{"compound": "AuV4", "space_group": "I4/m", "method": "DFT (r2SCAN)", "remark": "without LO-TO splitting", "top zone-centre optical mode [cm^-1]": 279}
{"compound": "AgCa2O4Sc", "space_group": "P4/mmm", "method": "DFT (PBEsol)", "lowest zone-center optical phonon frequency (negative if imaginary) [cm^-1]": -124.7, "mean high-frequency relative permittivity": 4.638, "direction-averaged n(0)": 2.154, "double refraction (ne − no)": 0.060}
{"compound": "Hf3LuPd4", "space_group": "Cm", "method": "r2SCAN+SOC", "density of states N(E) averaged over approximately EF ± 0.4 eV [states/eV per atom]": 0.619}
{"compound": "CaMgAsH", "space_group": "P4/nmm", "method": "TPSSh", "atomic volume [Å3/atom]": 18.4}
{"compound": "chalcopyrite As2CdSn", "method": "DFT (PBEsol)", "computed VBM–CBM gap [eV]": 0.00, "observed": "band gap = 0.26 eV (chalcopyrite)"}
{"compound": "Al5NP4", "space_group": "R3m", "method": "PET-OMAD-S+D3(BJ) (machine-learned potential)", "compression modulus [GPa]": 98}
{"compound": "S2Se4TeZn7", "space_group": "Cm", "method": "PET-OMAD-S (machine-learned potential)", "polycrystalline shear wave velocity [km s⁻¹]": 2.355, "ΘD (elastic) [K]": 278.9}
{"compound": "AuBeCuSe4Si", "space_group": "I-4", "method": "DFT (r2SCAN)", "hole effective mass (harmonic mean over directions) [m₀]": 0.262, "highest Gamma-point phonon wavenumber of the calculated cell [cm^-1]": 492.7}
{"compound": "Al2InN4Y", "space_group": "I-4", "system": "+1.5% biaxial strain parallel to (001)", "method": "DFT (r2SCAN)", "unit-cell parameter a [Å]": 4.919, "unit cell dimension c [Å]": 8.773, "density ρ [g/cm^3]": 4.908, "mean nearest-neighbour distance [Å]": 1.984, "min. Y–1NN distance [Å]": 2.256, "longest Y–neighbour distance in the first coordination sphere [Å]": 2.256}
{"compound": "BiO4P", "space_group": "Cmcm", "method": "DFT-LDA", "computed VBM–CBM gap [eV]": 3.75, "observed": "BiO4P (P21/c): optical gap = 3.8 eV (from a Tauc plot for an indirect gap, at an unstated temperature, by diffuse reflectance, on a powder)"}
{"compound": "SiP", "space_group": "P-3m1", "system": "+0.5% biaxial strain in the (0001) plane", "method": "PET-OMat-S+D3(BJ) (machine-learned potential)", "directionally averaged lattice thermal conductivity κL at 300 K [W/(m K)]": 58.30, "phonon thermal conductivity perpendicular to the c-axis at 300 K [W/(m K)]": 84.55, "phonon thermal conductivity along the c-axis at 300 K [W/(m K)]": 5.777, "direction-averaged lattice contribution to the thermal conductivity at 300 K with every element isotopically pure [W/(m K)]": 59.77}
{"compound": "ordered SrSe0.25S0.75", "space_group": "Cmmm", "method": "r2SCAN+rVV10", "hole effective mass (harmonic mean over directions) [m₀]": 0.529}
{"compound": "BaS3Sn", "space_group": "R-3c", "method": "r2SCANh+SOC", "computed smallest direct gap [eV]": 0.939}
{"compound": "Cd3Hg2ZnS6", "space_group": "P3m1", "method": "PET-OMAD-S (machine-learned potential)", "GH [GPa]": 16.32, "Hill Young's modulus EH [GPa]": 44.93, "elastic tensor component C11 [GPa]": 80.25, "elastic tensor component C12 [GPa]": 50.39, "elastic tensor component C13 [GPa]": 45.76, "elastic tensor component C33 [GPa]": 102.1}
{"compound": "Cd2MgS2Te", "space_group": "P3m1", "system": "+1.5% biaxial strain parallel to (0001)", "method": "hybrid DFT (HSE06)", "unit-cell parameter a [Å]": 4.329, "unit cell dimension c [Å]": 10.43, "density ρ [g/cm^3]": 4.324, "mean nearest-neighbour distance [Å]": 2.593, "min. Te–1NN distance [Å]": 2.764, "longest Te–neighbour distance in the first coordination sphere [Å]": 2.799}
{"compound": "CsNaMg2As2", "space_group": "P4mm", "method": "DFT-LDA", "elastic tensor component C13 [GPa]": 14.08, "elastic tensor component C33 [GPa]": 28.18, "elastic tensor component C44 [GPa]": 5.00, "ν (Hill average)": 0.287, "longitudinal sound velocity vl (polycrystalline) [km s⁻¹]": 3.339, "polycrystalline shear wave velocity [km s⁻¹]": 1.824}
{"compound": "N2SZr3", "space_group": "P63/mmc", "method": "MACE-MPA-0 (machine-learned potential)", "atomic volume [Å3/atom]": 14.1}
{"compound": "Ag2BaIn2Mg", "space_group": "P-3m1", "method": "DFT (r2SCAN)", "basal-plane ρe-ph at 300 K [micro-ohm cm]": 15.47, "phonon-limited resistivity along the c axis at 300 K [micro-ohm cm]": 161.1, "λep": 0.480, "electron mean free path at 300 K [nm]": 8.526}
{"compound": "ordered Al0.25Ga0.75Se2", "space_group": "P1", "method": "rVV10", "compression modulus [GPa]": 23}
{"compound": "Lu4N2O3", "space_group": "C2/m", "method": "DFT (PBEsol)", "atomic volume [Å3/atom]": 14.3}
{"compound": "Ra2S3Sr", "space_group": "Immm", "method": "r2SCAN+rVV10", "computed smallest direct gap [eV]": 2.647}
{"compound": "InAgSe2", "space_group": "P2/m", "method": "DFT (r2SCAN)", "mean distance between the indium site and the 6 closest atoms [Å]": 2.774}
{"compound": "I6SnZr", "space_group": "R-3", "method": "DFT (r2SCAN)", "highest Gamma-point phonon wavenumber of the calculated cell [cm^-1]": 159.1}
{"compound": "BePSb3Si2Zn", "space_group": "P1", "method": "DFT (PBEsol)", "remark": "doubtful", "static k value": 15.5}